Computed values

formula; space group; case; functional; remark; result; lab value
KNO; C2/m; -; DFT-HSE06; -; calculated VBM–CBM gap 3.87 eV; -
Cs3Tl(TeO3)2; No. 8; -; r2SCAN with spin-orbit coupling; -; "Rashba parameter at the conduction band minimum (r2SCAN) 0.52 eV Å; fraction of the CBM spin texture along a single axis (r2SCAN) 99 %; r2SCAN overall share of conduction-band-edge spins along a single axis 95 %; valley splitting energy at the top of the valence band with the r2SCAN meta-GGA 0.000 meV"; -
Ba2CuPO; No. 194; temperature: 300; Boltzmann equation in PET-MAD, on a structure that the potential relaxed and DFT didn't; -; "coherence fraction κC/κL at room temperature (MLIP, BTE) 8 %; four-phonon scattering rate normalized to the total rate for heat-carrying phonons at room temperature (BTE with MLP force constants) 12 %; thermal-conductivity-weighted median phonon mean free path at room temperature from the BTE with a machine-learning interatomic potential 16.3 nm"; -
NaSrRh4B4; No. 22; -; DFT-r2SCAN; -; mean atomic volume 14.5 Å³/atom; -
BaAg2Se2; No. 141; -; r2SCAN+rVV10; -; "maximum eigenvalue of the hole effective-mass tensor 1.55 mₑ; vertical energy spacing from the valence band edge to the next band below 0.00 eV; closest approach in energy of the next band to the lowest conduction band in the vicinity of the CBM 0.00 eV; closest approach in energy of the top valence band to the next lower band around the VBM 0.00 eV; absolute CBM offset between spin channels 0.00 eV; abs(Ev↑ − Ev↓) 0.00 eV"; -
CsBaI3; Pnma; -; r2SCAN+rVV10; -; E_form -1.97 eV per atom; -
AsSI; No. 14; -; r2SCAN+rVV10; -; E_form -0.20 eV per atom; -
Ac2IrHg; No. 160; -; DFT-r2SCAN; -; E_form -0.51 eV per atom; -
Sn3O4; P21/c; -; r2SCAN with independent particles and HSE06's gap, where absorption reaches 1 per μm; by direct transitions alone, 0.38 eV above the indirect gap; photon energy at α = 1 × 10⁴ cm⁻¹ 3.07 eV; -
BaP2O5F2; No. 5; -; DFT-r2SCAN; -; "frequency of the most intense infrared-active mode 1258 cm⁻¹; integrated intensity of the strongest infrared band 1159 km/mol per formula unit; total integrated infrared absorption intensity per unit volume 36.04 km/mol per Å³; relative contribution of the strongest band to the total infrared intensity 23 %; maximum zone-center phonon frequency without the nonanalytic correction 1267 cm⁻¹"; -
TiSnO4; No. 30; -; DFT-r2SCAN; -; decomposition energy ΔEd (compound minus competing phases) 26 meV atom⁻¹; -
Na5PS4Cl2; No. 38; -; r2SCAN+rVV10; -; mean atomic volume 23.4 Å³/atom; -
KSrPdH4; I4mm; -; DFT-r2SCAN; -; E_form -0.36 eV per atom; -
Pd3Hg2; I4/mmm; -; DFT-r2SCAN; -; "r2SCAN electron-phonon resistivity at room temperature in the lowest-resistivity direction 3.01 uOhm cm; r2SCAN electrical resistivity anisotropy ratio (max/min) 1.23; phonon-limited electrical resistivity at 77 K from the Ziman formula 0.68 uOhm cm; phonon-limited (1/ρ)(dρ/dT) at room temperature from r2SCAN 0.347 % per K; Drude relaxation time at room temperature (r2SCAN) 36.0 fs; unscreened plasma frequency ωp from the r²SCAN functional 6.29 eV"; -
BaZnGaSn2; No. 107; pair: Ga Zn; PET-MAD, in a cluster expansion on structures that the potential relaxed and DFT didn't; -; "antisite concentration at 1000 K from a cluster expansion fitted to a machine-learned potential 50 %; ordering energy ΔE_ord (CE trained on ML potential energies) 8 meV atom⁻¹"; -
Cs2LiIrI6; No. 225; -; DFT-r2SCAN; -; E_form -1.01 eV per atom; -
LaMg2Si2; No. 139; element: La; PBEsol, harmonic; -; "softest optical mode frequency at q = 0 in GGA-PBEsol (negative if unstable) 141 cm⁻¹; PBEsol maximum zone-center phonon frequency without the nonanalytic term 382 cm⁻¹; lowest phonon frequency at cell-doubling q-points (PBEsol, negative if imaginary) 77 cm⁻¹; most negative phonon frequency (PBEsol, 0 if no imaginary modes) 0 cm⁻¹; maximum phonon frequency (PBEsol) 389 cm⁻¹; centroid of the PBEsol phonon density of states 206 cm⁻¹"; -
RbSnAs; No. 186; -; DFT-r2SCAN; -; calculated smallest direct band-gap energy Eg,dir 0.61 eV; -
CuNbOCl4; No. 5; -; DFT-HSE06; -; calculated smallest direct band-gap energy Eg,dir 1.89 eV; -
ZrSi; Fm-3m; -; PBEsol, Reuss's bound at 300 K; -; PBEsol Reuss bulk modulus KR at room temperature 117.8 GPa; -
half-Heusler MgCuSb; F-43m; wavelength: 250, thickness: 10; PBEsol, from the optical spectrum; -; Drude plasma energy ħω_p 2.90 eV; -
TiVW4; No. 123; -; DFT-r2SCAN; -; r2SCAN resistivity of a square wire of width 8 nm at room temperature 16.9 uOhm cm; -
TaNbTe2I2; No. 8; -; r2SCAN+rVV10; -; calculated VBM–CBM gap 0.58 eV; -
WSeS; R3m; -; r2SCAN+rVV10; -; mean atomic volume 19.3 Å³/atom; -
BaCu2As2; No. 139; -; DFT-PBEsol; -; "density 6.97 g/cm³; density of states at the Fermi level 0.46 per eV per atom"; -
Li2Be2SbAs; No. 156; -; HSE06, on the structure from r2SCAN, of the electrons alone, at long wavelengths; -; "birefringence Δn calculated with HSE06 0.100; index of refraction calculated with HSE06 3.265"; -
gamma-PdCl2; -; temperature: 300, bands: hse06, carriers: holes, doping: 19; r2SCAN's bands fitted to HSE06's (with spin-orbit coupling); -; band-gap energy of the bands employed, from HSE06 with spin-orbit coupling (SOC) 2.08 eV; -
CsPO3; P21/c; -; r2SCAN+rVV10; -; mean atomic volume 19.1 Å³/atom; -
KTa3S6; No. 155; -; r2SCAN+rVV10, from the optical spectrum; -; Drude plasma energy ħω_p 2.53 eV; -
orthorhombic Ca3AsN; -; -; DFT-r2SCAN; -; mean atomic volume 21.3 Å³/atom; volume = 21.54 Å³/atom (diffraction)
TlNbOF4; No. 57; -; DFT-HSE06; -; "calculated smallest direct band-gap energy Eg,dir 4.18 eV; bandgap calculated with spin–orbit coupling (SOC) 4.07 eV"; -
MgAl2GeSb4; No. 82; -; DFT-HSE06; -; calculated smallest direct band-gap energy Eg,dir 0.75 eV; -